First-principles data

With r²SCAN+rVV10, we obtain for TiSi (Cmmm) a mean atomic volume of 14.3 Å³ per atom.
With PBEsol+D3(BJ), we obtain for wurtzite GaSb (P63mc) a mean atomic volume of 27.6 Å³ per atom.
Calculations on ordered Sr0.5Ba0.5ZrO3 (P4/mmm) with MACE-MPA-0 (machine-learned potential) yield a mean atomic volume of 15.1 Å³ per atom.
With r2SCAN, we obtain for Ta4BC (I422) a mean atomic volume of 13.2 Å³ per atom.
Calculations on Sn2Sr2As3Cl3 (Cm) (biaxial ε_∥ = -0.75%, (100) plane) with rev-vdW-DF2 yield a mean atomic volume of 27.5 Å³ per atom.
With r²SCAN+D3(BJ)-ATM+SOC, we obtain for W2ThLaB8 (Amm2) a mean atomic volume of 11.4 Å³ per atom.
Experiment gives MgB2SnO6 (R-3) a volume of 9.55 Å³/atom (diffraction). With PBE, we obtain for MgB2SnO6 (R-3) a mean atomic volume of 9.9 Å³ per atom.
Calculations on Cr3Mo4TiN8 (P3m1) (external pressure of 6 GPa) with MACE-MPA-0 (machine-learned potential) yield a mean atomic volume of 9.3 Å³ per atom.
When Fe (Im-3m) is measured, the volume is 11.76 Å³/atom (298 K, diffraction). Calculations on Fe (Fm-3m) with LDA yield a mean atomic volume of 9.6 Å³ per atom.
Calculations on YbZnS2 (R-3m) with PBE yield a mean atomic volume of 19.4 Å³ per atom.
Calculations on PtSnS4 (P-3m1) (biaxial ε_∥ = +2%, (0001) plane) with PET-OMAD-S+D3(BJ) (machine-learned potential) (remark: doubtful: it relaxed to a cell whose proportions differ from the given one's by over 8%) yield a mean atomic volume of 18.4 Å³ per atom.
Calculations on InNi2Sb3O8 (Ama2) with PBE+U yield a mean atomic volume of 15.8 Å³ per atom.
Calculations on SnSi5 (P21/m) (biaxial ε_∥ = +2%, (001) plane) with LDA yield a mean atomic volume of 22.5 Å³ per atom.
With PET-OMat-S (machine-learned potential), we obtain for ordered Ta0.5Nb0.5Te4 (P422) a mean atomic volume of 30.0 Å³ per atom.
Calculations on Al2GaAs3 (P3m1) with PBEsol yield a mean atomic volume of 22.9 Å³ per atom.
Calculations on IrTi3Si4 (Pm) with r2SCAN yield a mean atomic volume of 14.4 Å³ per atom.
Measurements on CrN (Fm-3m) find a volume of 8.92 Å³/atom (diffraction). Calculations on cubic CrN with PBE (remark: not the ground state) yield a mean atomic volume of 8.9 Å³ per atom.
With PBEsol, we obtain for NbW (P21/m) a mean atomic volume of 16.4 Å³ per atom.
In experiments on unstrained SnO2 (P42/mnm), the volume is 11.97 Å³/atom (diffraction). Calculations on SnO2 (P63mc) (+1.5% biaxial strain in the (0001) plane) with PBE+D3 yield a mean atomic volume of 13.2 Å³ per atom.
Calculations on Li2CoMn3O8 (R-3m) (+2% uniaxial strain along [11-20]) with PBE yield a mean atomic volume of 9.7 Å³ per atom.
With PBE, we obtain for NbTi2HfSi4 (Pmmm) (biaxial ε_∥ = -1.2%, (001) plane) a mean atomic volume of 15.6 Å³ per atom.
With rSCAN, we obtain for InYSi2O7 (C2) a mean atomic volume of 12.4 Å³ per atom.
With r2SCAN, we obtain for ordered Ta0.5Nb0.5O2 (Cmmm) (external pressure of 10 GPa) a mean atomic volume of 11.4 Å³ per atom.
With PBEsol, we obtain for InAgRb2Cl6 double perovskite (Fm-3m) (biaxial ε_∥ = -1.5%, (001) plane) a mean atomic volume of 26.9 Å³ per atom.